crystal; space group; case; theory; remark; result; measured
Co6Nb2Ta5; R-3m; -; r2SCAN+rVV10; -; density of states within about 0.4 eV of the Fermi level 0.972 states/eV per atom; -
Au3Pd; P6_3/mmc; cobalt at the palladium position, 1 of 6 replaced; PET-OMat-S (machine-learned potential); -; substitution energy 1.20 eV; -
MgTeMoO6; P2_12_12; -; DFT (r2SCAN); doubtful; hole mass (harmonic mean over directions) 3.418 m_e; -
SnPbS3 (010) surface; Pnma; d_slab = 7.8 Å; DFT-LDA; -; electron affinity 4.17 eV; -
In3Au3Sb; R-3; tin at the indium position, 1 of 12 replaced; vdW-DF-C09; -; density of states within about 0.4 eV of the Fermi level 0.367 states/eV per atom; -
BiInNa2I6; R3; neutral sodium monovacancy (site 2 of 2), 40-site supercell; DFT (r2SCAN); -; "mean outward shift of the defect site's first shell of neighbours 0.095 Å; largest shift of a host atom 0.253 Å"; -
SnPd5Si; P4/mmm; -; DFT (r2SCAN); -; "lattice constant a 3.974 Å; lattice constant c 6.937 Å"; a = 3.95, c = 6.959 Å (cell quoted from ICSD entry 649621)
Cd2HgSSe2; Cmc21; (010) surface, 11.0 Å film; sX-LDA; -; ionization potential 6.35 eV; -
AlGeO3; P-31m; (10-10) surface, 8.4 Å film; MS-PBEl; -; ionization potential 6.62 eV; -
mercury sulfide (110) surface; P4_2/mnm; d_slab = 12.7 Å; DFT-LDA; -; ionization potential 5.78 eV; HgS (phase not stated): ionisation energy = 5.9 eV (photoelectric threshold)
MnScLi2Se4; P2/m; sulfur at the selenium position (next to 3 Li, 2 Mn and 1 Sc), 1 of 16 replaced; DFT (r2SCAN); doubtful: it includes the strain energy of another functional's geometry; substitution energy -0.26 eV; -
Sr6LiMgPd6; C2/m; -; optB88-vdW; -; density of states within about 0.4 eV of the Fermi level 0.436 states/eV per atom; -